When GeSc2SeTe3 (space group Imm2) is calculated with HSE06, the calculated smallest direct gap is 1.023 eV.

We ran PBEsol on a sheet of SnSe (+1% biaxial strain in its plane) (remark: doubtful: the k-points may have missed a band edge, or a crossing of bands) and found that its calculated smallest direct gap is 0.809 eV.

When W₂SSe₃ (space group P3m1) (-1.2% (0001) biaxial strain) is calculated with PBE, the calculated smallest direct gap is 1.408 eV.

When anatase HfO2 (space group I41/amd) is calculated with LDA, the calculated smallest direct gap is 4.452 eV. When HfO2 (monoclinic, P21/c) is measured, the smallest direct gap is 5.61 eV (powder, 300 K, diffuse reflectance).

We ran HSE06@PBE on gamma-triphosphorus pentanitride (-2.4% (001) biaxial strain) and found that its calculated smallest direct gap is 4.662 eV.

When ScInO₃ (space group P6₃/mmc) (+0.5% (0001) biaxial strain) is calculated with PBE, the calculated smallest direct gap is 2.378 eV.

When CsRb5Au2Ge8 (space group Pmm2) is calculated with PBEsol, the calculated smallest direct gap is 0.983 eV.

When Ga₂InP₃ (space group P3m1) (+0.5% (0001) biaxial strain) is calculated with HSE06@PBE, the calculated smallest direct gap is 1.785 eV.

When a sheet of Mo₂SSe₃ is calculated with WC, the calculated smallest direct gap is 1.558 eV.

When Al₂GaAs₃ (space group P3m1) (+0.5% (0001) biaxial strain) is calculated with HSE06@PBE, the calculated smallest direct gap is 1.783 eV.

We ran HSE06 on a sheet of Sb₂S₃ (antimony trisulfide) (ε_biax = -1% in plane) and found that its calculated smallest direct gap is 2.061 eV.

When CsBrF6 (space group R-3) (-1.5% uniaxial strain along [0001]) is calculated with PBE0@PBE, the calculated smallest direct gap is 6.138 eV.

When zinc-blende SiGe (external pressure of 4 GPa) is calculated with HSEsol, the calculated smallest direct gap is 2.915 eV.

When 6H-SiC (space group P63mc) is calculated with r2SCAN+rVV10, the calculated smallest direct gap is 3.515 eV. Experimentally, SiC (3C, F-43m) has a smallest direct gap of 6.0 eV (298 K).

We ran HSE06@PBE on rock-salt magnesium sulfide and found that its calculated smallest direct gap is 4.743 eV.

We ran HSE06 on ZrCe₃O₈ (space group C2/c) and found that its calculated smallest direct gap is 3.678 eV.

When tetragonal zirconia is calculated with B3LYP, the calculated smallest direct gap is 6.185 eV. In the lab, ZrO2 (tetragonal, P42/nmc) shows a smallest direct gap of 5.87 eV (film, nanostructure, 5 nm layers in Al2O3 nanolaminate, Al2O3 absorption subtracted, optical transmission and reflection).

We ran HSEsol on LuCuS2 (space group P3m1) and found that its calculated smallest direct gap is 3.111 eV.

When PdK₂C₂ (space group P-3m1) is calculated with PBE, the calculated smallest direct gap is 1.422 eV. When it is measured, the smallest direct gap is 2.55 eV (powder, diffuse reflectance).

When SnSiO₄ (space group P2₁) (uniaxial [001] strain of +0.75%) is calculated with PBE, the calculated smallest direct gap is 2.986 eV.

We ran HSE06 on SnWO5 (space group Pm) (-0.8% biaxial strain in the (001) plane) and found that its calculated smallest direct gap is 2.439 eV.

When Sc3AlO6 (space group R3) is calculated with LDA, the calculated smallest direct gap is 4.319 eV.

When cubic cadmium sulfide (space group F-43m) is calculated with PBE0, the calculated smallest direct gap is 2.487 eV. Measurements on it find a band gap of 2.42 eV (sphalerite, 298 K).

When AlGaCu₂O₄ (space group P-3m1) is calculated with PBE0, the calculated smallest direct gap is 4.632 eV.